Computed values

formula  symmetry  case  theory  remark  result  experiment
Mn2Fe2Co(010)  Cm  t_film = 3.6 Å  MEAM (force field)  -  surface energy 1.98 J/m^2  -
PtCu3(010)  C2/m  t_film = 5.4 Å  r2SCAN+rVV10  doubtful: it includes the strain energy of another functional's geometry  surface energy 2.17 J/m^2  -
NaCuSe  P4/nmm  point defect Co_{Cu}, substitution level 1/8  PBEsol  -  total magnetization of the cell 2.074 μ_B; maximum spin magnetic moment on a single atom 1.578 μ_B  -
vacancy-ordered double perovskite Rb2SnCl6(111)  -  t_film = 11.7 Å  PBE0@PBE  -  calculated energy band gap 4.85 eV  bulk Rb2SnCl6 (Fm-3m): optical gap = 4.42 eV (powder, diffuse reflectance)
wurtzite GaN  -  neutral point defect N_{i}, 36-atom supercell  PBE  -  maximum host-atom displacement 0.659 angstrom  -
La4S5O(010)  Cm  t_film = 4.3 Å  PBE  -  avg. NN distance rNN 2.574 angstrom; extent of the slab's atomic coordinates along the surface normal 3.851 angstrom; shortest interatomic contact 2.193 angstrom  -
osbornite (TiN)  -  (001) surface plane, t_film = 12.6 Å  PBE  doubtful: it includes the strain energy of another functional's geometry  surface energy 1.13 J/m^2  -
CaAg(001)  Cmcm  t_film = 18.3 Å  LDA  -  WF 3.29 eV  -
TiMoGeSi3  C2  -  PET-OMat-S (machine-learned potential)  -  lowest zone-center optical phonon frequency (negative if imaginary) 151.2 1/cm  -
MoWSi4  Cmmm  -  PBEsol  -  compression modulus 227 GPa  -
ScAlIn2O6  Cm  -  r²SCAN  -  density 5.556 g/cm³; avg. NN distance rNN 1.981 angstrom; cell length a 11.54 angstrom; unit-cell edge length b 3.154 angstrom; unit-cell parameter c 6.773 angstrom; conventional-cell β 105.5 deg  -
SnWO4  I41md  neutral W vacancy, 24-atom cell, from the pure elements  LDA  doubtful: it includes the strain energy of another functional's geometry  formation energy 2.35 eV  -
beta-cristobalite SiO2(110)  I-42d  t_film = 10.6 Å  PBE0@PBE  -  calculated energy band gap 6.46 eV  bulk SiO2 (amorphous, fused silica): band gap = 9.0 eV (298 K)
open-framework Si (Si24)  -  (001) surface plane, 12.8-Å-thick slab passivated with hydrogen  AM05  -  CBM depth below vacuum 3.78 eV  -
Lu4S5O  C2  point defect As_{S} (site 3 of 3), with 20% arsenic  r²SCAN  -  total magnetization of the cell 1 μ_B; maximum spin magnetic moment on a single atom 0.399 μ_B  -
cubic PdS2  -  -  MACE-MPA-0 (machine-learned potential)  -  atomic volume 17.4 Å³ per atom  PdS2 (Pbca): volume = 18.99 Å³/atom (diffraction)
Si2GeN4  P2_1/m  -  SevenNet-l3i5 (machine-learned potential)  -  formation energy referenced to the P63/m phases of Si3N4 and Ge3N4 15.51 meV per atom  -
Ca3CdC4O12  P-1  -  MACE-MPA-0 (machine-learned potential)  -  formation energy from the elements -2.21 eV atom⁻¹  -
beta-GaS  P6_3/mmc  2D sheet, layer count 1  r2SCAN+D3(BJ)  -  hole effective mass (harmonic mean over directions) 3.877 m0  -
VFe2Co  P4/mmm  -  PW91  doubtful: it includes the strain energy of another functional's geometry  formation energy from the elements -0.05 eV atom⁻¹  -
Si3Sn2C  P321  -  r²SCAN  -  hole effective mass (harmonic mean over directions) 0.372 m0; maximum zone-centre vibrational frequency of the computational cell 748.1 1/cm; formation energy referenced to the P-6m2 phases of SiSn and SiC 127.2 meV per atom  -
wurtzite InSb(10-10)  P6_3mc  t_film = 15.9 Å  HSE06  -  ionization potential 4.86 eV  InSb (F-43m): ionisation energy = 4.77 eV
Ba2SnO4(001)  I4/mmm  t_film = 6.7 Å  rigid-ion Morse (force field)  -  surface energy 0.62 J/m^2  -
GeSi2  P3m1  point defect P_{Si} (next to 4 Si), substitution level 1/16  HSE06  doubtful  calculated largest Eg near the Fermi energy 0.560 eV; total magnetization of the cell 0.500 μ_B; maximum spin magnetic moment on a single atom 0.007 μ_B  -